DFT results

marcasite-type RuP$_2$ (space group Pnnm, No. 58) by DFT (r2SCAN) => density 6.19 g/cm³, energy above competing phases -76 meV/atom, cohesive energy 5.05 eV/atom; vs measured: density = 6.26 g/cm³ (loellingite, 298 K)
L21 Co$_2$FeGe by DFT (PBEsol) => density 9.07 g/cm³, energy above competing phases -7 meV/atom, states at Fermi level 0.90 per eV per atom
Pb1 Pd1 Zr1 (space group P6$_3$/mmc, No. 194), (10$\bar{1}$2)-oriented surface by DFT (r2SCAN) => work function 3.91 eV
K2NiF4-type Ba$_2$ZrO$_4$ by DFT (r2SCAN) => volume 16.9 Å³ per atom; vs measured: volume = 17.16 Å³/atom (diffraction)
Rb2Pb2Te3 (space group C2/c) by r²SCAN+rVV10 => magnetic moment 0.00 μB per atom
Na4SiO4 (space group P-1) by DFT (r2SCAN) => shear modulus 35 GPa, Young's modulus 89 GPa
Mg1 S2 Zn1 (space group P$\bar{4}$m2, No. 115), (1 1 3)-oriented surface by DFT (r2SCAN) => surface energy 0.78 J/m²
ZrFe5Si3 (space group P4/mmm) by DFT (r2SCAN) => magnetic moment 0.00 μB per atom
Ba1 Ge7 P12 (space group R$\bar{3}$, No. 148), (02$\bar{2}$1)-oriented surface by DFT (r2SCAN) => surface energy 0.72 J/m²
Ca1 O3 Sr2 (space group Fddd, No. 70), (1 0 3)-oriented surface by DFT (r2SCAN) => surface energy 0.65 J/m²
AgPtO2 (space group P2/m), (10-2) surface by DFT (r2SCAN) (remark: may be polar) => surface energy 1.01 J/m²
Bi2 Zn1 Zr6 (space group P$\bar{6}$2m, No. 189) by DFT (r2SCAN) => magnetic moment 0.00 μB per atom
NiAs-type TiAs (space group P6$_3$/mmc, No. 194), (10$\bar{1}$0)-oriented surface by r²SCAN+rVV10 => work function 4.75 eV
orthorhombic carnegieite NaAlSiO$_4$ by r²SCAN+rVV10 => formation energy -3.00 eV per atom; vs measured: Na2Al2Si2O8 (phase not stated): formation enthalpy = -4163.5 kJ/mol, or -3.0823 eV/atom (298 K)
Cu6 La2 P5 (space group I4/mmm, No. 139), (1 0 5)-oriented surface by DFT (r2SCAN) => surface energy 0.85 J/m²
Cu4MnSe4 (space group R-3m) by DFT (r2SCAN) (remark: the magnetic order is undecided) => largest atomic moment 4.33 μB, magnetisation 0.29 T, size of the spin polarisation at Fermi level 38 %
Al1 Na1 Te2 (space group I4/mcm, No. 140) by r²SCAN+rVV10 => volume 28.7 Å³ per atom
Mn3 Os1 V4 (space group Pmmm, No. 47) by DFT (r2SCAN) => volume 13.5 Å³ per atom
filled skutterudite CeRu4P12 by DFT (r2SCAN) => volume 15.4 Å³ per atom
AuCu3-type YTl3 (space group Pm-3m) by derived from the RPA on formation and cohesion (on r²SCAN's orbitals) => formation energy of a compound per Tl atom by the RPA -0.36 eV
Mg1 O6 Pt3 (space group Cmmm, No. 65) by hybrid DFT (HSE06) => calculated least direct gap 1.37 eV
alpha-Pt$_2$Si by the RPA on formation and cohesion (on r²SCAN's orbitals) => cohesive energy by the RPA 5.87 eV per atom, formation energy by the RPA -0.663 eV per atom; vs measured: formation enthalpy = -213.4 kJ/mol, or -0.73719 eV/atom
Ruddlesden-Popper Sr$_3$Fe$_2$O$_6$ (space group I4/mmm, No. 139) by DFT (r2SCAN) => bulk modulus 120 GPa
paramontroseite VO2 (space group Pnma) by r²SCAN+DMFT at 600 K => magnetic ions' share of the states at the poorer edge of that gap 0.00 %